Compound & Space group & System & Functional & Remark & Result & observed \\
\hline
MgBe2F6 & C2 & - & r2SCAN meta-GGA & - & magnetic moment 0.0 μB/atom & - \\
Ta2NiOs3Rh2 & P4mm & (112) surface, no spin & r2SCAN meta-GGA & - & surface energy per unit area 2.7 J m-2 & - \\
double perovskite Sr$_{2}$InTaO$_{6}$ & - & - & HSE06 hybrid DFT & - & magnetic moment 0.0 μB/atom & - \\
Nb$_{15}$O$_{37}$ (001) & C2/m & - & RPBE & on (001), O next to Nb, H to O & RPBE energy barrier for dissociative chemisorption of H$_{2}$O(g) 0.56 eV; dissociation barrier of adsorbed H$_{2}$O (RPBE) 0.80 eV; RPBE transition-state energy for H$_{2}$O dissociation 0.56 eV; dissociative chemisorption energy of H$_{2}$O with fragments on neighbouring sites at the RPBE level 0.50 eV & - \\
Ce$_{3}$Si$_{6}$N$_{11}$ & P4bm & - & r2SCAN meta-GGA & - & volume per atom 12 Å³/atom & - \\
Ta$_{4}$VC$_{5}$ & I4/m & - & revTPSS & - & computed energy gap 0.0 eV & - \\
Lu2CuAl3 & R-3m & - & r2SCAN meta-GGA & - & shear modulus μ 64 GPa; modulus of elasticity in tension 157 GPa & - \\
NiPt$_{3}$Si$_{4}$ & Pm & - & r2SCAN meta-GGA & - & computed energy gap 0.0 eV & - \\
Sr$_{2}$PtGe$_{3}$ & Pmm2 & - & r2SCAN meta-GGA & - & magnetic moment 0.0 μB/atom & - \\
SrPbTe2 & I41/amd & (105) surface & r2SCAN+rVV10 & - & surface energy per unit area 0.5 J m-2 & - \\
Na$_{3}$HgRu$_{4}$O$_{12}$ & R3 & - & r2SCAN meta-GGA & - & formation energy per atom -1.2 eV atom⁻¹ & - \\
Ti$_{2}$OsO$_{6}$ & P4$_{2}$/mnm & - & r2SCAN meta-GGA & - & magnetic moment 0.0 μB/atom & - \\
Sb10F29 & Cm & - & r2SCAN+rVV10 & - & magnetic moment 0.0 μB/atom & - \\
MgCd$_{2}$P$_{2}$ (01$\bar{1}$2) & P$\bar{3}$m1 & - & r2SCAN+rVV10 & - & surface energy per unit area 0.8 J m-2 & - \\
Ni$_{2}$GeAs & P$\bar{6}$m2 & - & r2SCAN meta-GGA & - & shear modulus μ 57 GPa; modulus of elasticity in tension 153 GPa & - \\
Cu$_{3}$MgGaGeO$_{6}$ & C2 & - & r2SCAN meta-GGA & - & volume per atom 11 Å³/atom & - \\
Ag16PbCd8Si7Se24S8 & Cm & - & HSEsol & - & formation energy per atom -0.5 eV atom⁻¹ & - \\
Pd$_{7}$BiAs$_{2}$ & I4/mmm & - & r2SCAN meta-GGA & - & computed energy gap 0.0 eV & - \\
HfVAlC & P6$_{3}$mc & - & DFT (PBEsol) & - & volume per atom 14 Å³/atom & - \\
Rb$_{2}$Ag$_{2}$TeS (110) & Pmma & atoms: as cut & HSE06, as a correction to r2SCAN+rVV10 & - & IP_HSE06 4.18 eV; electron affinity χ calculated with HSE06 2.52 eV & - \\
Ca$_{3}$Lu$_{4}$O$_{9}$ (001) & C2/m & - & r2SCAN meta-GGA & - & surface energy per unit area 1.2 J m-2 & - \\
TlPO$_{4}$ & I4$_{1}$/amd & - & r2SCAN+rVV10 & - & volume per atom 12 Å³/atom & TlPO4 (Cmcm): volume = 12.73 Å³/atom (diffraction) \\
Th4TiN5 & Immm & - & r2SCAN, from the Fermi surface & - & average plasma frequency 3.53 eV & - \\
HgAl$_{2}$S$_{4}$ & Fd$\bar{3}$m & - & r2SCAN+rVV10 & - & compression modulus 91 GPa & - \\